crystal; symmetry; system; functional; remark; result; experiment
W(PO4)N; Cmc21; -; DFT-r2SCAN; -; calculated min. direct gap 1.92 eV; -
AgBi2; I4/mcm; -; r2SCAN+rVV10, from the Fermi surface; -; ⟨ωp⟩ 4.92 eV; -
SrIn2; P63/mmc; -; DFT-PBEsol; -; electrical resistivity at 300 K 31.8 μΩ·cm; -
MgHfH4; P4/mmm; -; rev-vdW-DF2; -; formation enthalpy -0.34 eV atom⁻¹; -
3R-MoTe2; -; -; vdW-DF3-opt2; -; average volume per atom 25.3 A^3/atom; MoTe2 (P63/mmc): volume 24.96 Å³/atom (diffraction)
BaBr2; P-6; -; DD-RSH-CAM with spin-orbit coupling; -; calculated band gap Eg 6.10 eV; -
ThPd5; C2/m; -; DFT-r2SCAN; -; formation enthalpy -0.65 eV atom⁻¹; -
Mg2RhH6; Fm-3m; -; r2SCAN+rVV10; -; "theoretical density 3.72 g cm⁻³; decomposition energy (negative if stable) 66 meV/atom; cohesive energy per atom 2.88 eV atom⁻¹; electronic density of states at the Fermi level N(EF) 0.22 per eV per atom"; -
Na3SbO4; P2/c; -; DFT-HSE06; -; calculated band gap Eg 4.21 eV; -
PtPo2; P-3m1; -; anisotropic Eliashberg theory in PBEsol; -; anisotropic Eliashberg Tc 0.1 K; -
SrVO3F; Pnma; -; DFT-r2SCAN; -; calculated band gap Eg 3.15 eV; -
BaPd2Al2; I4/mmm; -; DFT-r2SCAN; -; magnetic moment 0.00 Bohr magnetons per atom; -
YCo2Ge2; I4/mmm; -; DFT-PBEsol; -; electrical resistivity at 300 K 17.1 μΩ·cm; -
Cs2PdBi2; Cmcm; -; r2SCAN+rVV10; -; static dielectric constant ε0 13.4; -
Ba2Si2TeO8; P4bm; -; DFT-r2SCAN; -; calculated min. direct gap 4.11 eV; -
Cs3CuTiSe4; P2/c; temperature: 200; Boltzmann equation in PET-OMAD, on a structure that the potential relaxed and DFT didn't; -; "MLIP-BTE ⟨κ_lat⟩ at 200 K 0.30 W/m-K; phonon thermal conductivity in the direction of highest conductivity at 200 K from Boltzmann transport calculations with an ML potential 0.46 W/m-K; smallest eigenvalue of κ_lat (ML potential, phonon BTE, T = 200 K) 0.18 W/m-K; lattice thermal conductivity anisotropy ratio κ_max/κ_min at 200 K (BTE, machine-learned potential) 2.51; orientation-averaged phonon thermal conductivity at 200 K excluding phonon-isotope scattering (BTE with MLIP force constants) 0.30 W/m-K; mean ratio of phonon linewidth to phonon frequency at 200 K from the Boltzmann equation with MLIP force constants 5.2 %"; -
YZnGa; P63mc; -; DFT-r2SCAN; -; electrical resistivity at 300 K 19.5 μΩ·cm; -
LiAu3S2; Cccm; -; r2SCAN+rVV10; -; "maximum eigenvalue of the hole effective-mass tensor 2.90 mₑ; splitting between the top two valence bands at the VBM 0.82 eV; minimum energy separation to the next conduction band for states near the CBM 0.56 eV; closest approach in energy of the top valence band to the next lower band around the VBM 0.53 eV"; -
GaGeSbTe4; I-4; -; r2SCAN+rVV10; -; formation enthalpy -0.09 eV atom⁻¹; -
Tl2NiMnO6; R3; -; r2SCAN+U; -; electron band mass 0.34 mₑ; -
Ti2Pd3Pt3; P63/mmc; -; PBEsol, from the Fermi surface; -; ⟨ωp⟩ 1.39 eV; -
Cs3Ca2Cl7; I4/mmm; -; r2SCAN+rVV10; -; formation enthalpy -2.63 eV atom⁻¹; -
LiLuZnN2; P3m1; -; DFT-r2SCAN; -; calculated min. direct gap 1.96 eV; -
LaB6; Pm-3m; -; isotropic Eliashberg theory in PBEsol; -; superconducting Tc within the isotropic approximation to Eliashberg theory 0.0 K; superconducting temperature 0.1 K (powder, high-purity)
MgRu2Sb; Fm-3m; -; DFT-r2SCAN; -; average volume per atom 15.3 A^3/atom; -
KCaPt6B2; P6/mmm; -; time-dependent LDA; -; position of the main maximum of −Im(1/ε) in TD-DFT 31.1 eV; -
RbScS2; R-3m; -; r2SCAN with independent particles and HSE06's gap, where absorption reaches 1 per μm; by direct transitions alone, 0.89 eV above the indirect gap; threshold energy hν for an absorption coefficient of 1 per micron 3.68 eV; -
GaSeBr; R3m; -; HSE06+D3; -; calculated band gap Eg 2.72 eV; -
Cd(SCN)2; Pm; -; HSE06, on the structure from r2SCAN; -; electronic contribution to the relative permittivity at the HSE06 level 3.08; -
AgZn2GaTe4; Pmn21; -; r2SCAN+rVV10, averaged at 300 K; -; mean hole effective mass mh* 0.67 mₑ; -
CaTiO3; P4/mbm; -; DFT-r2SCAN; -; magnetic moment 0.00 Bohr magnetons per atom; -
MgAlP8; P-1; -; DFT-r2SCAN; -; "theoretical density 2.72 g cm⁻³; decomposition energy (negative if stable) 66 meV/atom; cohesive energy per atom 3.52 eV atom⁻¹; electronic density of states at the Fermi level N(EF) 0.20 per eV per atom"; -